DFT results

1. Pb2SeTe (space group R-3m): PET-OMAD-S (machine-learned potential) volume per atom 30.9 Å3/atom
2. HfC, (110) film, about 14 Å thick, with Ta for the outermost Hf: LDA work function Φ 4.73 eV
3. fluorite-type LuH2 (space group Fm-3m), neutral H vacancy, 24-atom cell: PBE mean density of states in a window of roughly ±0.4 eV centred on E_F 0.237 states/eV per atom
4. CdSnO3 (space group Pnma), copper on the cadmium site (Cu_Cd), 1 in every 8 substituted: vdW-DF2 calculated largest energy gap near the Fermi level 0.388 eV, calculated gap between the highest occupied and lowest unoccupied levels 0.388 eV; vs experiment: undoped CdSnO3 (Pnma): band gap = 3.0 eV (powder)
5. TiAl2, (010) film, about 12 Å thick: PBEsol mean density of states in a window of roughly ±0.2 eV centred on E_F 0.466 states/eV per atom
6. 4H-SnSe2, indium on the tin site (In_Sn), doped at 1 in 8, biaxially strained by -3% in the (0001) plane: LDA calculated gap between the highest occupied and lowest unoccupied levels 0.000 eV
7. InAlN2 (11-20) surface (space group P3m1), 9.8 Å thick: LDA average nearest-neighbour interatomic distance 1.908 Å, film thickness (nucleus to nucleus) 8.603 Å, shortest interatomic contact 1.798 Å
8. GaAl4P5 (100) surface (space group I-4), 13.1 Å thick: PBEsol+D3(BJ) E_vac − E_VBM 5.58 eV
9. ScAl3O6 (space group R3), N substituting for O (site 1 of 2), 1 in 24: PBEsol ΔE_sub 5.37 eV
10. L10 NiFe (space group P4/mmm): PBEsol mean density of states in a window of roughly ±0.2 eV centred on E_F 0.627 states/eV per atom, ⟨v_F⟩ 4.505 10⁵ m/s, spin polarization near the Fermi level -30.34 %, maximum local spin moment 2.522 μ_B; vs experiment: Fe0.5Ni0.5 (alloy, Fm-3m): ordered moment = 2.54 μB (single crystal, for Fe, 300 K, disordered, neutron scattering)
11. HfZr3N4 (space group Pm-3m): PBEsol formation energy -1.97 eV/atom
12. In2Al5GaO12 (space group P1): MACE-MPA-0+D3(BJ) (machine-learned potential) bulk modulus B_0 164 GPa
13. In4Se3S (space group Cm), 2D sheet, 1 monolayer: PBE+D3(BJ) (remark: doubtful) E_vac − E_CBM 4.36 eV
14. Cu3Au-type Pt3Mn (111) surface, 9.1 Å thick: PBE (remark: doubtful) mean density of states in a window of roughly ±0.2 eV centred on E_F 0.987 states/eV per atom
15. In4P3Sb (space group Amm2): PBEsol+D3 calculated gap between the highest occupied and lowest unoccupied levels 0.030 eV
16. Ta2Nb2CN3 (11-20) surface (space group P3m1), 6.0 Å thick: r2SCAN work function Φ 4.31 eV